Computed values

Ge2N2O (space group Cmc21, no. 36) | DFT (PBEsol) | volume 13.8 Å³/atom [experimental value: volume = 13.68 Å³/atom (diffraction)]
HfPtGe (space group P-62m) | r2SCAN meta-GGA | volume 16.9 Å³/atom